DFT results

At the HISS level, CsRb2NbSe3Te (Cm) (uniaxially strained by +2% along [010]) shows a theoretical smallest direct gap of 2.931 eV, an energy relative to the unstrained cell of 0.663 meV/atom and a uniaxial stress, positive in tension of 0.260 GPa.
At the B3PW91 level, ordered Mg0.4Hg0.6Se0.6Te0.4 (R3m) ((0001) in-plane biaxial strain of +3%) shows a theoretical smallest direct gap of 0.337 eV.
At the HISS level, InGa2B2P5 (R3m) (1.5 GPa) shows a theoretical smallest direct gap of 1.508 eV.
According to r²SCANh, PtB2O4 (C2/c) has a theoretical smallest direct gap of 0.526 eV.
At the HISS+SOC level, Zn7S2Se2Te3 (R3m) shows a theoretical smallest direct gap of 1.363 eV.
At the M08-SO level, ordered Cs0.5Rb0.5K2TeH (I4/mmm) shows a theoretical smallest direct gap of 4.733 eV.
At the GLLB-SC level, NbRhSn half-Heusler (uniaxially strained by +0.75% along [111]) shows a theoretical smallest direct gap of 1.355 eV.
According to r²SCAN+SOC, InGa6As5Sb2 (Imm2) (remark: doubtful: the gap is so narrow that the bands may be crossed or inverted) has a theoretical smallest direct gap of 0.048 eV.
According to r²SCAN50, Zn2Cd4SeTe5 (P3m1) has a theoretical smallest direct gap of 3.662 eV.
According to r2SCAN meta-GGA, ordered Cd0.5Zn0.5SnAs2 (I-4) (1.5 GPa) has a theoretical smallest direct gap of 0.224 eV.
According to SOGGA11, ordered K0.5Na0.5MgSn2O5F (C2/m) has a theoretical smallest direct gap of 2.807 eV.
At the r²SCAN0 level, Cd4Zn3S6Se (R3m) (at 1 GPa) shows a theoretical smallest direct gap of 2.738 eV.
At the r²SCANh level, Ba4Zr3PbO12 (Im-3m) (uniaxially strained by -0.8% along [111]) shows a theoretical smallest direct gap of 3.869 eV, an energy relative to the unstrained cell of 0.669 meV/atom and a uniaxial stress, positive in tension of -1.798 GPa.
At the MS2 level, Ga2Al2BP5 (R3m) (at the lattice parameters of Ga2Al2BAs5) shows a theoretical smallest direct gap of 1.215 eV.
At the HSE06 hybrid DFT level, chalcopyrite CdSnAs2 (I-42d) (-1.5% biaxial strain in the (100) plane) shows a theoretical smallest direct gap of 0.301 eV, an energy relative to the unstrained cell of 3.229 meV/atom and a mean in-plane stress, positive in tension of -1.179 GPa. Experimentally, unstrained CdSnAs2 (I-42d) has a band gap of 0.22 eV (polycrystal, 98% dense, thermal activation of high-temperature resistivity).
At the r2SCAN meta-GGA level, LaAgCdP2 (P3m1) shows a theoretical smallest direct gap of 1.251 eV.
According to GW (G₀W₀@PBEsol), ordered Si0.5Ge0.5 (P3m1) (3 GPa) has a theoretical smallest direct gap of 1.418 eV.
According to HSE06+D3(BJ), GeSbS3 (R-3) (at the lattice parameters of GeSbSe3) has a theoretical smallest direct gap of 1.282 eV.
According to HSE06 hybrid DFT, Ga3PO7 (R3m) (on the lattice of Al3PO7) has a theoretical smallest direct gap of 6.405 eV.
According to GGA-PBEsol, YVSe4 (I4_1/a) (remark: doubtful: the gap is so narrow that the bands may be crossed or inverted) has a theoretical smallest direct gap of 0.123 eV.
According to SCAN+rVV10, BaNbNO2 (P4mm) has a theoretical smallest direct gap of 1.821 eV.
At the r²SCAN+rVV10 level, W3Se2Te4 (P-6m2) (uniaxially strained by -2.4% along [0001], zero transverse strain) shows a theoretical smallest direct gap of 0.452 eV.
According to PBEsol+D3(BJ), 33R-silicon carbide ((11-20) in-plane biaxial strain of +0.5%) has a theoretical smallest direct gap of 2.975 eV. Experiment gives unstrained SiC (3C, F-43m) a smallest direct gap of 6.0 eV (298 K).
According to HSE06 hybrid DFT, Li2MgZnAs2 (P-4m2) has a theoretical smallest direct gap of 1.821 eV.